SnGe3SSe3 (Pmm2), at 4 GPa / DFT-PBE / calculated E_gap 0.00 eV
PbSiBiSb (No. 160) / rev-vdW-DF2 / mean atomic volume 31.4 A^3/atom
ordered GeS0.5Se0.5, ultrathin sheet / DFT-PBE (remark: doubtful: it relaxed to a cell whose proportions differ from the given one's by over 8%) / EA 3.59 eV
Bi5SbSe2Te7 (No. 156), +0.5% biaxial strain parallel to (0001) / GFN1-xTB (tight binding) / strain-induced change in total energy 0.251 meV per atom / mean in-plane stress (negative in compression) 0.280 GPa
SnVOF5 (No. 12) / PBE+U / lattice parameter a 9.114 angstrom / b 6.613 angstrom / c 8.140 angstrom / β angle of the conventional unit cell 115.7 °
LiBiO3 (R-3) / SevenNet-l3i5 (machine-learned potential) / mean atomic volume 13.1 A^3/atom
tetragonal BaTiO3 (P4mm) / B3LYP / calculated smallest valence-to-conduction band gap at the same k-point 4.046 eV [experiment: smallest direct gap 3.05 eV (298 K, optical absorption)]
ordered Sc0.25Ga0.75N (No. 187), at p = 1.5 GPa / PET-OMat-S (machine-learned potential) / mean atomic volume 11.9 A^3/atom
fcc Ti / rSCAN / mean density of states in a window of roughly ±0.2 eV centred on EF 1.573 states/eV per atom / Fermi velocity averaged over the Fermi surface 3.535 10⁵ m/s
W6ZnSiSe6 (No. 174), +1.5% strain applied along the [0001] axis / GFN1-xTB (tight binding) / mean density of states in a window of roughly ±0.4 eV centred on EF 0.125 states/eV per atom / strain-induced change in total energy 4.084 meV per atom / uniaxial stress σ (positive in tension) 4.315 GPa
GeC, sheet, +1.6% uniaxial strain along a shortest lattice vector / DFT-PBEsol / EA 2.88 eV
Cu4VO4 (I-4) / PET-OMat-S (machine-learned potential) / frequency of the lowest Γ-point optical mode (negative values denote imaginary frequencies) 87.56 1/cm
ordered Cd0.25Mg0.75S (No. 38) / PW91 / direction-averaged hole mass mh (harmonic mean) 0.804 mₑ
Zn5SSe3Te (No. 44), +1.5% biaxial strain parallel to (001) / DFT (LDA) / direction-averaged hole mass mh (harmonic mean) 0.253 mₑ / strain-induced change in total energy 2.244 meV per atom / mean in-plane stress (negative in compression) 1.043 GPa
BiAlO3 (No. 160), -0.75% strain applied along the [11-20] axis / PET-OMat-S (machine-learned potential) / strain-induced change in total energy 0.066 meV per atom / uniaxial stress σ (positive in tension) -0.058 GPa
Zn2HfGeO6 (No. 146), at p = 4 GPa / HSE06@PBE / calculated smallest valence-to-conduction band gap at the same k-point 5.124 eV
NaCl-type HgTe / PET-OMat-S (machine-learned potential) / formation energy per atom 0.00 eV per atom [experiment: HgTe (F-43m): formation enthalpy -33.9 kJ/mol, or -0.176 eV/atom (298 K)]
wurtzite MgS, Cmc2₁ starting structure / DFT-PBEsol / mean atomic volume 22.5 A^3/atom [experiment: MgS (Fm-3m): volume 17.61 Å³/atom (diffraction)]
Cr3Si-type Mo3Pt, -2.4% strain applied along the [111] axis / EAM (force field) / strain-induced change in total energy 6.842 meV per atom / uniaxial stress σ (positive in tension) -5.550 GPa
YLuTa2O8 (No. 5), +1% strain applied along the [010] axis / PBE0@PBE / calculated E_gap 6.72 eV
AgZr2 (No. 65) / PET-MAD-S 1.6 (machine-learned potential) / mean atomic volume 20.7 A^3/atom [experiment: AgZr2 (I4/mmm): volume 21.08 Å³/atom (diffraction)]
Cs2CdPbI6 (No. 225) / DFT-PBEsol / crystallographic density Dx 5.014 g/cm3 / average nearest-neighbor distance 3.228 angstrom / lattice parameter a 12.13 angstrom / mean distance d_avg of the 2 nearest atoms from the I site 3.032 angstrom
cubic perovskite KSnI3 (Pm-3m), at 6 GPa / DFT-PBEsol / mean atomic volume 37.4 A^3/atom
BaMg2P2 (No. 164), biaxially strained by +2.25% in the (0001) plane, cell otherwise fixed / DFT (LDA) / calculated E_gap 1.09 eV
CuGaAsF (No. 24) / DFT-PBE / crystallographic density Dx 4.381 g/cm3 / average nearest-neighbor distance 2.156 angstrom / lattice parameter a 5.275 angstrom / b 6.724 angstrom / c 9.712 angstrom
Ti2Si3C5 (P3m1), at 8 GPa / DFT-PBEsol / electron band mass 0.65 mₑ
YSc4GaN6 (P4mm) / DFT-HSE06 / calculated E_gap 1.00 eV
LiNbCl6 (No. 148), -0.8% strain applied along the [0001] axis / DFT-PBEsol / average Poisson strain 0.240 %
InB3N4 (No. 187) / PBE+D3(BJ) / crystallographic density Dx 3.490 g/cm3 / average nearest-neighbor distance 1.701 angstrom / lattice parameter a 2.946 angstrom / mean distance d_avg of the 3 nearest atoms from the In site 1.701 angstrom
HfZrNi2Si4 (No. 6), -0.75% biaxial strain parallel to (001) / DFT (LDA) / mean density of states in a window of roughly ±0.2 eV centred on EF 0.268 states/eV per atom
PdPtSn2 (No. 31), under +1.5% shear between [010] and [100] / revPBE / mean density of states in a window of roughly ±0.2 eV centred on EF 0.280 states/eV per atom / strain-induced change in total energy 0.993 meV per atom / shear stress τ 1.025 GPa
InGaSn2O6 (R3) / DFT-PBEsol / calculated E_gap 0.79 eV